{"formula": "Cd₃Mg₂S₃Se₂", "sg": "#8", "xc": "PET-OMat-S (machine-learned potential)", "polycrystalline shear modulus in the Voigt-Reuss-Hill approximation [GPa]": 17.15, "VRH Young's modulus [GPa]": 46.13, "maximum phonon frequency at Γ (simulation cell) [1/cm]": 325.7, "Mg₂Cd₃Se₅–Mg₂Cd₃S₅ mixing energy (Cm endmembers as reference) [meV per atom]": 3.342, "νH": 0.345, "polycrystalline longitudinal sound velocity [km s⁻¹]": 4.235}
{"formula": "AlAs₂B₄P₃", "sg": "#160", "case": "at 6 GPa", "xc": "GFN1-xTB (tight binding)", "computed bandgap energy [eV]": 0.27}
{"formula": "HNaSZn", "sg": "#166", "xc": "DSH", "computed bandgap energy [eV]": 5.10}
{"formula": "Be₂CdS₂Se", "sg": "#44", "xc": "r2SCAN meta-GGA", "length of lattice vector a [Å]": 3.649, "length of lattice vector b [Å]": 11.31, "c lattice constant [Å]": 5.323, "mass density [g/cm^3]": 4.136, "mean nearest-neighbour distance [Å]": 2.201, "shortest Se–neighbor distance in the first coordination shell [Å]": 2.240}
{"formula": "AsGa₂InN₂", "sg": "#156", "case": "biaxial ε∥ = +3.6%, (10-10) plane", "xc": "r2SCAN meta-GGA", "remark": "without LO-TO splitting", "highest Γ-point phonon frequency [1/cm]": 604}
{"formula": "VPd₂Zn intermetallic", "sg": "#123", "xc": "mBEEF", "volume per atom [A^3/atom]": 13.9}
{"formula": "RuAgO4", "sg": "I-4", "xc": "optB86b-vdW", "D(E) averaged from about 0.2 eV below to about 0.2 eV above EF [states/eV per atom]": 0.833, "spin polarization ratio near the Fermi energy [%]": 32.51, "highest spin magnetic moment among all atomic sites [μ_B]": 0.275}
{"formula": "Cl₂F₂InRb", "sg": "#123", "xc": "TM", "electron effective mass m* [m_e]": 0.40}
{"formula": "SrAc2S2H4", "sg": "I4/mmm", "xc": "r2SCAN meta-GGA", "hole effective mass (harmonic mean over directions) [m_e]": 0.494}
{"formula": "Ga4PAs2Sb", "sg": "P-42m", "xc": "DFT (PBEsol)", "volume per atom [A^3/atom]": 23.4}
{"formula": "WCoPt intermetallic", "sg": "#44", "case": "-2% [010] uniaxial strain", "xc": "PET-OMat-S (machine-learned potential)", "volume per atom [A^3/atom]": 13.9}
{"formula": "Cu2InAlSe3S", "sg": "P1", "xc": "HSE06 hybrid DFT", "volume per atom [A^3/atom]": 22.5}
{"formula": "RhPt₄Au₄ intermetallic", "sg": "#139", "xc": "BEEF-vdW", "formation energy per atom [eV/atom]": 0.08}
{"formula": "PtSe6Br2", "sg": "P-1", "xc": "rVV10", "remark": "doubtful", "electron effective mass m* [m_e]": 0.63}
{"formula": "Sr₂CdI₆ (strontium cadmium iodide)", "sg": "#162", "xc": "HSE06+D3", "computed Eg^dir [eV]": 3.522}
{"formula": "Ta2Ge", "sg": "I4/mmm", "case": "on the lattice of Ta2Sn", "experimental value": "unstrained Ta2Ge (phase not stated): band gap 0 eV (a metal, no gap)", "xc": "HSE06 hybrid DFT", "computed bandgap energy [eV]": 0.00}
{"formula": "AsB₄P₂Sb", "sg": "#115", "xc": "DFT (PBEsol)", "speed of sound (shear waves, polycrystal) [km s⁻¹]": 5.212, "elastic-constant Debye temperature TD [K]": 717.3}
{"formula": "Mg₂AgZn₂Hg intermetallic", "sg": "#12", "xc": "r2SCAN meta-GGA", "volume per atom [A^3/atom]": 18.2}
{"formula": "RbNaTe (rubidium sodium telluride)", "sg": "#129", "xc": "PET-OMat-S (machine-learned potential)", "compression modulus [GPa]": 15}
{"formula": "SnSi₅ (tin silicide)", "sg": "#156", "xc": "DFT (PBEsol)", "polycrystalline shear modulus in the Voigt-Reuss-Hill approximation [GPa]": 45.94, "VRH Young's modulus [GPa]": 115.4, "elastic tensor component C11 [GPa]": 141.1, "elastic tensor component C12 [GPa]": 51.00, "elastic tensor component C13 [GPa]": 40.24, "elastic tensor component C33 [GPa]": 165.6}
{"formula": "CaCdSi (calcium cadmium silicide)", "sg": "#216", "xc": "DFT (PBEsol)", "lowest zone-center optical phonon frequency (negative if imaginary) [1/cm]": 148.3, "lattice thermal conductivity (κxx + κyy + κzz)/3 at 300 K [W m-1 K-1]": 4.013, "isotopically pure lattice thermal conductivity κ_pure at 300 K, averaged over x, y and z [W m-1 K-1]": 4.083}
{"formula": "TaNiCuAl intermetallic", "sg": "#216", "xc": "r2SCAN meta-GGA", "volume per atom [A^3/atom]": 13.4}
{"formula": "In₄S₄SeTe", "sg": "#12", "xc": "r2SCAN meta-GGA", "volume per atom [A^3/atom]": 26.1}
{"formula": "gallium sesquisulfide", "sg": "#167", "experimental value": "Ga2S3 (Cc): volume 21.34 Å³/atom (294 K, diffraction)", "xc": "r²SCAN+SOC", "volume per atom [A^3/atom]": 18.2}
{"formula": "CsLi₂P (cesium lithium phosphide)", "sg": "#166", "xc": "AM05", "hole effective mass (harmonic mean over directions) [m_e]": 0.456}
{"formula": "Ni4Zn3Al", "sg": "I4/mmm", "case": "at 2.5 GPa", "xc": "HSE06 hybrid DFT", "D(E) averaged from about 0.2 eV below to about 0.2 eV above EF [states/eV per atom]": 0.268}
{"formula": "Ti3MoSi2", "sg": "Cmmm", "xc": "SevenNet-l3i5 (machine-learned potential)", "remark": "without LO-TO splitting", "highest Γ-point phonon frequency [1/cm]": 332}
{"formula": "BaAs (barium arsenide)", "sg": "#187", "xc": "r2SCAN meta-GGA", "remark": "without LO-TO splitting", "highest Γ-point phonon frequency [1/cm]": 191}
{"formula": "CsInBr₂ (cesium indium bromide)", "sg": "#15", "xc": "r2SCAN meta-GGA", "formation energy per atom [eV/atom]": -1.47}
{"formula": "Pb₅S₃Se₂", "sg": "#166", "xc": "r²SCAN+rVV10", "remark": "doubtful", "hole effective mass (harmonic mean over directions) [m_e]": 0.133}
{"formula": "K2TeBr4I2", "sg": "C2/m", "xc": "DFT (PBEsol)", "remark": "without LO-TO splitting", "highest Γ-point phonon frequency [1/cm]": 189}
{"formula": "Ca₃AlN₃ (calcium aluminum nitride)", "sg": "#123", "xc": "WC", "remark": "without LO-TO splitting", "highest Γ-point phonon frequency [1/cm]": 940}